| formula | space group | case | experiment | theory | remark | result |
|---|---|---|---|---|---|---|
| clinoenstatite-type magnesium metagermanate | - | - | - | Boltzmann equation in r²SCAN | - | fraction of the phonon thermal conductivity carried by interband tunneling at 300 K (r2SCAN BTE) 3.92 %; κ$_L$ anisotropy (max/min) at 300 K from the r²SCAN phonon BTE 1.83; κ$_{lat}$ along the lowest-conductivity axis (T = 300 K, r²SCAN) 9.86 W m-1 K-1; mean relative phonon linewidth at 300 K (BTE, r2SCAN) 1.12 %; average lattice thermal conductivity at 300 K from the Boltzmann transport equation with r2SCAN 12.72 W m-1 K-1 |
| SnLaO | P4/nmm, no. 129 | - | - | r2SCAN meta-GGA | without scattering by electrons; metallic, and in good metals electrons carry most of the heat; the lattice part leaves out scattering by electrons, so may be too high | κ$_{el}$ at 300 K from the Wiedemann–Franz relation 16.00 W m-1 K-1; a-axis lattice thermal conductivity at 300 K (r2SCAN, phonon BTE) 3.79 W m-1 K-1; κ$_{ph}$(300 K) parallel to b from the Peierls–Boltzmann equation at the r²SCAN level 3.79 W m-1 K-1; lattice thermal conductivity along [001] at 300 K obtained by solving the BTE with r2SCAN force constants 0.86 W m-1 K-1; r2SCAN-BTE orientationally averaged lattice thermal conductivity at 300 K in the isotopically pure limit 2.82 W m-1 K-1; κ$_L$ along the highest-κ direction at 300 K (r2SCAN, BTE) 3.79 W m-1 K-1 |
| BaBiO$_4$B | Pnma, no. 62 | - | - | BSE on r²SCAN | - | oxygen K-edge XANES linear dichroic signal 1.92 Mb; BSE core-exciton binding energy of the first O K-edge peak 1.6 eV |
| Cu$_2$AgSbS$_4$ | Pmn2$_1$, no. 31 | - | - | r2SCAN meta-GGA | - | mass density 4.83 g/cc; E$_{hull}$ (compound itself excluded from the hull) 19 meV per atom; cohesion energy 3.39 eV per atom |
| InHg$_2$CuSe$_4$ | I$\bar{4}$, no. 82 | temperature: 300 | - | Boltzmann equation in the hybrid HSE06 | k-mesh untested | average κ$_L$ at 300 K (HSE06, BTE) 1.26 W m-1 K-1; κ$_L$ along the lowest-κ direction at 300 K (HSE06, BTE) 1.23 W m-1 K-1; highest-to-lowest directional ratio of lattice thermal conductivity κ$_l$ at 300 K obtained by solving the BTE with HSE06 1.06 |
| ordered In$_{0.5}$Ga$_{1.5}$O$_3$ | R3, no. 146 | temperature: 900, bands: hse06, carriers: electrons, doping: 19 | - | phonons at Γ and the response to a field (r²SCAN) | - | AMSET input static dielectric constant ε$_0$ 14.2; effective POP energy 76 meV |
| double perovskite barium indium tantalate | - | temperature: 300 | - | Boltzmann equation in the hybrid HSE06 | - | average κ$_L$ at 300 K (HSE06, BTE) 5.56 W m-1 K-1; κ$_L$ along the lowest-κ direction at 300 K (HSE06, BTE) 5.56 W m-1 K-1; highest-to-lowest directional ratio of lattice thermal conductivity κ$_l$ at 300 K obtained by solving the BTE with HSE06 1.00; mean frequency-normalised phonon linewidth at 300 K from HSE06 Boltzmann transport 2.32 %; relative weight of the Wigner coherence term in κ$_{lat}$ at 300 K (BTE with the HSE06 hybrid functional) 6.91 % |
| ordered Cd$_{0.25}$Zn$_{0.75}$Se | P$\bar{4}$3m, no. 215 | - | - | r²SCAN with independent particles and HSE06's gap, at long wavelengths | - | long-wavelength birefringence in the independent-particle approximation 0.000; independent-particle refractive index in the long-wavelength limit 2.47 |
| Ag2InGaTe4 | I-4 | temperature: 300 | - | Boltzmann equation in PBEsol | - | average lattice thermal conductivity at 300 K from the Boltzmann transport equation (PBEsol) 2.23 W m-1 K-1; phonon thermal conductivity κ$_{ph}$ in the direction where it is lowest, from the Boltzmann equation with the PBEsol functional at 300 K 2.22 W m-1 K-1; ratio of highest to lowest directional lattice thermal conductivity at 300 K from the Boltzmann transport equation with PBEsol 1.01; mean frequency-normalised phonon broadening at 300 K from Boltzmann transport with the PBEsol functional 3.40 %; fraction of lattice thermal conductivity due to wave-like tunneling at 300 K from the Boltzmann transport equation with PBEsol 3.32 % |
| strontium magnesium tantalate (Sr$_3$MgTa$_2$O$_9$) | P$\bar{3}$m1, no. 164 | - | - | HSE06 hybrid DFT | - | calculated band gap E$_g$ 4.87 eV |
| In7Te10 | R32 | - | volume = 35.52 Å³/atom (diffraction) | r²SCAN+rVV10, at 300 K with vibrations | - | V(300 K) from r2SCAN with phonon contributions 36.61 Å^3/atom |
| delafossite ScAgO$_2$ | - | - | - | r2SCAN meta-GGA | - | mass density 5.57 g/cc; E$_{hull}$ (compound itself excluded from the hull) -31 meV per atom; cohesion energy 5.63 eV per atom |
| tetragonal BaO2 | I4/mmm | - | - | r2SCAN meta-GGA | - | electronic part of the relative permittivity at the r²SCAN level 3.36 |
| V$_2$MnO$_5$ | Cmcm, no. 63 | - | - | r²SCAN with the gap of HSE06, with independent particles | - | 248 nm k value of the film 0.70; 248 nm refractive index (RI) of the film 2.31 |
| CuLaBaSe$_3$ | Pnma, no. 62 | - | - | r2SCAN meta-GGA | - | total magnetic moment per atom 0.00 μ_B/atom |
| neodymium metaphosphate (NdP$_3$O$_9$) | C222$_1$, no. 20 | - | - | r2SCAN meta-GGA | - | E$_{form}$ -2.71 eV per atom |
| InLa$_3$Te$_6$ | Cmc2$_1$, no. 36 | - | - | HSE06 hybrid DFT | - | calculated smallest valence-to-conduction band separation at the same k-point 1.70 eV; calculated fundamental gap including spin–orbit effects 1.35 eV |
| MgCu$_2$SiSe$_4$ | Pmn2$_1$, no. 31 | (010) surface | - | r2SCAN meta-GGA | - | ionization potential (IP) 5.12 eV |
| AgNi$_2$Si$_4$ | R$\bar{3}$m, no. 166 | - | - | linear response in r²SCAN | - | dimensionless e-ph coupling constant 0.29 |
| Sb$_2$AsS$_2$ | C2/m, no. 12 | - | - | a photodiode's simulation (drift-diffusion, with HSE06's gap and AMSET on r²SCAN's bands) | - | photodiode 3 dB bandwidth 11.89 GHz; bandwidth-efficiency product 11.89 GHz; saturation photocurrent density 3394.7 A/cm² |
| Cu6Zn3Sn3Se4S8 | Cm | - | - | r2SCAN meta-GGA | - | total magnetic moment per atom 0.00 μ_B/atom |
| TaMnO$_4$ | P$\bar{1}$, no. 2 | - | - | r²SCAN+U | without scattering by spins | lattice thermal conductivity along the a axis at 300 K from the Boltzmann transport equation with r2SCAN+U 8.38 W m-1 K-1; lattice thermal conductivity along the b axis at 300 K (BTE, r2SCAN+U) 10.13 W m-1 K-1; κ$_L$ along c at 300 K (r2SCAN+U, phonon BTE) 6.64 W m-1 K-1; lattice thermal conductivity along the most conductive direction at 300 K (BTE, r2SCAN+U) 11.05 W m-1 K-1; average κ$_L$ at 300 K without isotope scattering (r2SCAN+U, phonon BTE) 8.52 W m-1 K-1 |
| HgBi$_2$O$_4$ | C2/m, no. 12 | - | - | Meep, on r²SCAN with the gap of HSE06 | - | wire-grid polarizer extinction ratio at 365 nm 1.0 dB; wire-grid polarizer transmittance at 365 nm 96 % |
| Rb$_2$Sb$_4$S$_7$ | P2$_1$/c, no. 14 | - | - | HSEsol | - | ion-clamped dielectric constant 6.99; lowest zone-center optical phonon frequency -45 cm-1; wavenumber of the highest vibrational mode at the Brillouin zone center with TO–LO splitting 362 cm-1 |
| Ba$_2$Ge$_5$Si$_3$O$_{18}$ | P$\bar{6}$, no. 174 | (0001) surface | - | r2SCAN meta-GGA | may be polar | surface energy σ 1.39 J m-2 |
| RbHg2In4 | Cmmm | - | - | r²SCAN+rVV10, with independent particles | - | 193 nm k value of the film 1.34; 193 nm refractive index (RI) of the film 0.31; thickness needed to block 193 nm light to OD 3 91 nm |
| Ta2W5 | R-3m | - | - | r2SCAN meta-GGA | - | V/N 16.4 Å^3/atom |
| Ca$_3$Ge$_2$O$_7$ | Cmc2$_1$, no. 36 | temperature: 300, grain: 20, mass of: Ge, mass: 118.7 | - | Boltzmann equation in r²SCAN, with Ge's mass set to 118.7 | - | direction-averaged κ$_L$ (20 nm grains, 300 K, r²SCAN phonon BTE, one element's mass changed) 2.63 W m-1 K-1 |
| ilmenite CdSnO3 | R-3 | - | - | r2SCAN meta-GGA | - | elastic shear modulus 49 GPa; modulus of elasticity in tension 134 GPa |
| CuLuAsO | P4/nmm, no. 129 | - | - | r²SCAN+rVV10 | - | V/N 15.5 Å^3/atom |
| GaCuTeS | Cc, no. 9 | (11$\bar{1}$) surface | - | r²SCAN+rVV10 | - | surface energy σ 0.57 J m-2 |
| AlYSe$_3$ | Pm, no. 6 | temperature: 300 | - | HSE06 hybrid DFT | - | phonon thermal conductivity along c at 300 K from Boltzmann transport calculations with the HSE06 hybrid functional 1.01 W m-1 K-1 |